Calculated properties

Q: What does r2SCAN+SOC give for tetragonal potassium indium bromide K3In2Br5 (I4/mmm, tetragonal)?
A: The theoretical E_g^dir is 2.031 eV.

Task: estimate the HSE06 result for beta′-molybdic oxide (remark: doubtful).
Answer: theoretical E_g^dir 2.713 eV
Experiment gives MoO3 (orthorhombic alpha-MoO3, Pnma) a smallest direct gap of 3.2 eV (nanostructure, diffuse reflectance spectroscopy).

Task: estimate the AM05 result for alarsite (aluminium arsenate).
Answer: theoretical E_g^dir 4.424 eV

Q: What does LMBJ give for monoclinic Zn3BiClI2 (Pm, monoclinic)?
A: The theoretical E_g^dir is 1.176 eV.

Q: What does TASK give for 2H-WS2 (P63/mmc) (+1% uniaxial strain along [1-100])?
A: The theoretical E_g^dir is 1.949 eV.
As measured, unstrained WS2 (P63/mmc) has a smallest direct gap of 1.97 eV (spectroscopic ellipsometry).

Task: estimate the DD-RSH-CAM result for cubic boron nitride (F-43m, cubic) (uniaxially strained by +1.2% along [111]).
Answer: theoretical E_g^dir 11.43 eV
Measurements on BN (hexagonal (h-BN), P63/mmc) find a smallest direct gap of 6.45 eV (film, doped, 300 K, photocurrent excitation spectroscopy).

Q: What does GW (G0W0@r2SCAN) give for rhombohedral magnesium mercury selenide Mg3Hg2Se5 (R3m, rhombohedral)?
A: The theoretical E_g^dir is 1.375 eV.

Q: What does HSE06 give for monoclinic CsC2O2 (C2/m, monoclinic) (uniaxially strained by +2.4% along [010])?
A: The theoretical E_g^dir is 4.353 eV.

Task: estimate the DD-r2SCANH result for Ba2LuAsO6 (Fm-3m).
Answer: theoretical E_g^dir 5.835 eV

Task: estimate the HSE06 result for tetragonal bismuth oxyselenide (I4/mmm, tetragonal) (biaxial ε_∥ = +3%, (100) plane).
Answer: theoretical E_g^dir 1.739 eV, strain-induced change in total energy 14.89 meV atom⁻¹ and mean in-plane stress σ_∥ (positive = tensile) 4.180 GPa

Task: estimate the r2SCAN+rVV10 result for orthorhombic magnesium selenate (Cmcm, orthorhombic).
Answer: theoretical E_g^dir 4.088 eV

Q: What does B3PW91 give for trigonal strontium tin telluride SrSn2Te3 (P-3m1, trigonal)?
A: The theoretical E_g^dir is 1.462 eV.

Task: estimate the HSE06 result for SrPb3Ga4O10 (P1).
Answer: theoretical E_g^dir 2.644 eV

Task: estimate the r2SCANh result for triclinic VNIBr3 (P-1, triclinic) (in the VNICl3 lattice).
Answer: theoretical E_g^dir 1.763 eV

Q: What does HSE06 give for trigonal strontium bismuth oxide SrBi2O6 (P-31m, trigonal) (+4.5% equibiaxial strain in (10-10), other strain components zero)?
A: The theoretical E_g^dir is 2.647 eV, the strain-induced change in total energy is 32.65 meV atom⁻¹ and the mean in-plane stress σ_∥ (positive = tensile) is 6.571 GPa.

Task: estimate the HSE06 result for ThTeF2 (Pmmn).
Answer: theoretical E_g^dir 2.105 eV

Q: What does PBEsol give for RbH2PO3S (Cm)?
A: The theoretical E_g^dir is 4.598 eV.

Task: estimate the MGGAC result for baddeleyite-type titania (P21/c, monoclinic) (biaxial ε_∥ = -1.5%, (001) plane).
Answer: theoretical E_g^dir 2.969 eV
When unstrained TiO2 (anatase, I41/amd) is measured, the smallest direct gap is 3.98 eV (experiment quoted from earlier work).

Q: What does DD-RSH-CAM give for monoclinic lanthanum lutetium yttrium oxide LaLuY2O6 (Pm, monoclinic) (uniaxially strained by +1% along [100], zero transverse strain)?
A: The theoretical E_g^dir is 6.715 eV.

Q: What does PBE0 give for tetragonal Fr2LiScBr2Cl4 (I4/mmm, tetragonal)?
A: The theoretical E_g^dir is 5.656 eV.

Q: What does HSE06 give for rhombohedral In2Ga2PAs3 (R3m, rhombohedral) (at p = 4 GPa)?
A: The theoretical E_g^dir is 0.852 eV.

Q: What does r2SCAN+rVV10 give for monoclinic PbGe3O8 (P2/m, monoclinic)?
A: The theoretical E_g^dir is 1.029 eV.

Task: estimate the HSE12+SOC result for trigonal Cs3F2Br (P-3m1, trigonal) (biaxial ε_∥ = -1.5%, (10-10) plane).
Answer: theoretical E_g^dir 5.707 eV

Task: estimate the CAM-B3LYP result for rhombohedral gallium aluminum antimonide GaAlSb2 (R3m, rhombohedral) (biaxial ε_∥ = -1.2%, (0001) plane).
Answer: theoretical E_g^dir 3.514 eV